{"compound": "ZnSiSb2 (11-20)", "space_group": "P3m1, no. 156", "system": "8.6 Å thick", "method": "PBE", "surface energy [J/m2]": 0.34}
{"compound": "trigonal barium disilicide (11-20)", "space_group": "P-3m1, no. 164", "system": "12.2 Å thick", "method": "RPBE", "work function [eV]": 2.87}
{"compound": "ordered MoSe1.75Te0.25", "space_group": "P3m1, no. 156", "system": "neutral tellurium-on-selenium antisite (site 1 of 7), 36-atom cell, chemical potentials of the pure elements", "method": "PBE+D3(BJ)", "defect formation energy [eV]": 0.69}
{"compound": "NiMnP", "space_group": "P-62m, no. 189", "system": "neutral phosphorus vacancy (next to 3 Mn and 6 Ni), 27-atom cell, chemical potentials of the pure elements", "method": "PET-OMat-S (machine-learned potential)", "defect formation energy [eV]": 2.03}
{"compound": "TlBaSiH (11-20)", "space_group": "P3m1, no. 156", "system": "9.0 Å thick", "method": "HSE06@PBE", "ionization energy [eV]": 4.00}
{"compound": "hcp lithium metal (0001)", "system": "12.7 Å thick", "method": "PBEsol", "remark": "doubtful: it includes the strain energy of another functional's geometry", "surface energy [J/m2]": 0.54}
{"compound": "Al5Co", "system": "(001) slab, parent-cubic {111} orientation, thickness of about 13 Å, with replacement of the outermost aluminum by indium", "method": "PBEsol", "work function [eV]": 4.03}
{"compound": "orthorhombic perovskite magnesium metagermanate (001)", "system": "9.9 Å thick", "method": "r²SCAN", "theoretical band gap [eV]": 2.52, "measured": "bulk MgGeO3 (Pbca): optical gap 5.68 eV (polycrystal, 295 K, diffuse reflectance)"}
{"compound": "Ti3Ta2Nb3C4", "space_group": "P3m1", "method": "PBEsol", "energy of formation [eV/atom]": -0.61}
{"compound": "GaInS3", "space_group": "P1, no. 1", "system": "tin at the indium position (4-fold site), 1 out of 6", "method": "PET-OMat-S (machine-learned potential)", "substitution energy [eV]": 0.83}
{"compound": "Al3GaP4", "space_group": "Cm", "system": "neutral Al vacancy (site 1 of 3), 32-atom cell", "method": "PBE", "remark": "doubtful: the moment doesn't fit the electron count, so bands are partly filled on this k-mesh", "net spin moment of the cell [μB]": 1.138, "largest spin moment on one atom [μB]": 0.123}
{"compound": "ordered Ga0.4Al0.6Sb (100)", "space_group": "C2, no. 5", "system": "14.5 Å thick", "method": "PBEsol", "theoretical smallest direct gap [eV]": 0.428}
{"compound": "NaSb3F10", "space_group": "P63", "system": "neutral F vacancy (site 2 of 4), 28-atom cell, from the pure elements", "method": "r2SCAN+D3(BJ)-ATM", "remark": "doubtful: it includes the strain energy of another functional's geometry", "defect formation energy [eV]": 4.93}
{"compound": "AlGa5N6", "space_group": "P3m1, no. 156", "method": "PBEsol", "lattice constant a [Å]": 3.169, "lattice constant c [Å]": 15.46}
{"compound": "ordered Ga0.5Al1.5O3 (11-20)", "space_group": "R-3, no. 148", "system": "7.3 Å thick", "method": "PBE0@PBE", "theoretical band gap [eV]": 5.57, "measured": "Ga0.5Al1.5O3 (alloy, R-3c): band gap 7.88 eV (film, XPS energy-loss onset)"}
{"compound": "InGaS2", "space_group": "R3m", "system": "sheet, 2 layers", "method": "PBE+D3(BJ)", "remark": "doubtful", "ionization energy [eV]": 5.69}